Simulation summary

## RbLiGeF6 in P312
r²SCAN results
volume: 15 Å³ per atom

## cubic SZr in No. 216
GFN1-xTB (tight binding) results
volume: 26 Å³ per atom
experiment: SZr (P4/nmm): volume = 19.88 Å³/atom (diffraction)

## monoclinic Al6Co2Cu3Ni in No. 6, uniaxial strain ε = +1.5% along [001]
PET-OMat-S (machine-learned potential) results
volume: 13 Å³ per atom

## corundum-type In2O3 in No. 167, uniaxial strain ε = -3% along [1-100]
PBEsol results
volume: 13 Å³ per atom
experiment: unstrained In2O3 (R-3c): volume = 12.61 Å³/atom (diffraction)

## trigonal Pb4Se5TeZn2 in No. 156
BEEF-vdW results
volume: 35 Å³ per atom

## hexagonal Cu6InPt in No. 187, pressure: 7.5 GPa
PBEsol results
volume: 12 Å³ per atom

## cubic FeNiTiZn in No. 216
mBEEF results
volume: 12 Å³ per atom

## cubic KO3Ta in No. 221
r²SCAN results
volume: 13 Å³ per atom
experiment: volume = 12.69 Å³/atom (298 K, diffraction)

## α-B2Mo in No. 191
rev-vdW-DF2 results
volume: 9 Å³ per atom
experiment: volume = 8.36 Å³/atom (diffraction)

## tetragonal RhSn2 in No. 140, ε_biax = +2% in the (110) plane
r²SCAN results
volume: 20 Å³ per atom
experiment: unstrained RhSn2 (I4/mcm): volume = 19.25 Å³/atom (diffraction)

## tetragonal CoInPt6 in No. 123
OFR2 results
remark: not the ground state
volume: 15 Å³ per atom

## tetragonal Cs3RbSe2 in No. 115
r²SCAN results
volume: 49 Å³ per atom